DFT results

Crystal; Space group; System; measured; Theory; Remark; Result
K₂Pd₂CoS₄ (potassium palladium cobalt sulfide); Fmmm, No. 69; (110) facet, 5.3 Å film; -; HISS; doubtful: this k-mesh is coarse for a metal; ionization energy 3.93 eV
Ti₂ZrMoC₄ (titanium zirconium molybdenum carbide); R3m, No. 160; Sc_Zr, 1 in 4; -; r2SCAN+SOC; -; substitution energy 0.13 eV
LaRuGe₃ (lanthanum ruthenium germanide); I4mm, No. 107; -; -; optB88-vdW; doubtful: it includes the strain energy of another functional's geometry; formation energy -0.53 eV per atom
PtNiAgAl3; P3m1; -; -; r2SCAN meta-GGA; -; volume 14.6 Å³ per atom
Pb₃SSe₂(112̄0); P3̄m1, No. 164; 6.4 Å film; -; r2SCAN meta-GGA; -; electron affinity 4.32 eV
Y-Co-Sn compound YCoSn; Pnma, No. 62; (100) facet, 3.6 Å film; -; DFT (PBEsol); -; density of states within about 0.2 eV of the Fermi level 0.453 states/eV per atom
Cd₃Hg₃S₅Te; P3m1, No. 156; V_Cd× (site 2 of 3), 36-atom cell; -; WC; -; computed gap between filled and empty levels 0.000 eV
Cd4HgTe5; Cm; (010) surface, 9.2 Å film; -; r2SCAN meta-GGA; -; surface energy 0.24 J/m²
HfZrN₂ (hafnium zirconium nitride); Pmmn, No. 59; (010) facet, 6.8 Å film; -; DFT (PBEsol); -; surface energy 1.67 J/m²
CsAcS2; R-3m; (11-20) surface, 11.1 Å film; -; HSEsol; -; electron affinity 1.48 eV
Ti₅GeSi₂; Fmmm, No. 69; Nᵢ×, 32-atom cell, from the pure elements; -; HSE06 hybrid DFT; doubtful: it includes the strain energy of another functional's geometry; formation energy -1.23 eV
Ni-Cu-Sn compound NiCu₂Sn₄; C2/m, No. 12; (010) facet, 4.1 Å film; -; r2SCAN meta-GGA; -; surface energy 0.82 J/m²
SnSi₃CGe₃(010); Amm2, No. 38; 8.2 Å film; -; HSE06 hybrid DFT; -; computed band gap 0.00 eV
Mg2Y3Au3Zn; Cm; neutral Y-on-Mg antisite, 27-atom cell; -; DFT (PBEsol); doubtful: it relaxed to a cell whose proportions differ from the given one's by over 8%; density of states within about 0.4 eV of the Fermi level 0.714 states/eV per atom
KSn₂I₅ (potassium tin iodide); Fmmm, No. 69; Al_Sn, 1 in 8; -; HSE06 hybrid DFT; -; "computed widest gap near the Fermi level 1.266 eV; computed gap between filled and empty levels 1.266 eV; net spin moment of the cell 1 μB; largest spin moment on one atom 0.347 μB"
La-Pt-Al compound LaPt₃Al₂; P6/mmm, No. 191; Pb_Al, 1 in 12; -; r2SCAN meta-GGA; -; "lattice constant a 5.657 Å; lattice constant c 4.006 Å; mean distance from the doped site to its 6 nearest neighbours 2.743 Å; change in volume per atom 1.986 %"
Fe2Zn2OTe3; P2221; neutral Fe vacancy, 32-atom cell; -; r2SCAN meta-GGA; doubtful: it relaxed to a cell whose proportions differ from the given one's by over 8%; "density of states within about 0.4 eV of the Fermi level 0.329 states/eV per atom; spin polarisation near the Fermi level -3.76 %; net spin moment of the cell 3.557 μB; largest spin moment on one atom 3.347 μB"
TaNbCN; P3m1, No. 156; O_N (site 3 of 3), 1 in 12; -; r2SCAN meta-GGA; -; substitution energy -1.25 eV
Sc2PbZrO6; R3; neutral Zr vacancy, 70-atom cell, from the pure elements; -; rMS-RPBEl; doubtful: it includes the strain energy of another functional's geometry; formation energy 11.61 eV
MgLaSb₂ (magnesium lanthanum antimonide); P4/nmm, No. 129; V_Sb× (4-fold site), 32-atom cell; -; HSE06 hybrid DFT; -; density of states within about 0.4 eV of the Fermi level 0.373 states/eV per atom
arsenopyrite-type FeSbS; -; -; volume = 16.59 Å³/atom (diffraction); HSE06 hybrid DFT; -; volume 16.1 Å³ per atom
K2NiF4-type Sr₂RuO₄; -; Sc_Ru, 1 in 5; -; DFT (PBEsol); -; density of states within about 0.4 eV of the Fermi level 0.416 states/eV per atom
Ca₂LaBiO₆ (calcium lanthanum bismuth oxide); R3̄, No. 148; S_O, 2.38% S; -; HSE06 hybrid DFT; -; "lattice constant a 6.019 Å; lattice constant c 14.79 Å; mean distance from the doped site to its 4 nearest neighbours 2.714 Å; change in volume per atom 1.149 %"
Sr-Ni-Ag compound Sr₃NiAg; C2/m, No. 12; (110) facet, 12.0 Å film; -; HSE06 hybrid DFT; -; computed band gap 0.00 eV
GeI₂; R3̄m, No. 166; 2D sheet, 3 layers; bulk GeI2 (P-3m1): band gap = 2.59 eV (optical measurement); HISS; -; computed band gap 2.94 eV
Mg2Ti4CN; P-3m1; -; -; PET-MAD-S 1.6 (machine-learned potential); -; formation energy -0.82 eV per atom
ZnS₂C₂O₆F₆; R3̄, No. 148; 2D sheet, 1 layer; -; r2SCAN+rVV10; -; ionization energy 8.17 eV
NbRhSi (niobium rhodium silicide); Pnma, No. 62; V_Rh×, 24-atom cell, from the pure elements; -; r2SCAN meta-GGA; -; formation energy 3.10 eV
CsMoO₃ (cesium molybdenum oxide); P2₁/m, No. 11; -; -; BLYP; -; computed band gap 0.91 eV
TiNbSi4; C2/m; (100) surface, 13.6 Å film; -; HSE12s; doubtful: it includes the strain energy of another functional's geometry; surface energy 1.71 J/m²
Sn₂Si₉C; P3m1, No. 156; Ga_Si (site 6 of 9), 1 in 27; -; MS-B86bl; -; density of states within about 0.4 eV of the Fermi level 0.073 states/eV per atom
ZnGeAs₂; P4̄m2, No. 115; Bi_Ge, 1 in 8; -; r2SCAN meta-GGA; -; density of states within about 0.4 eV of the Fermi level 0.111 states/eV per atom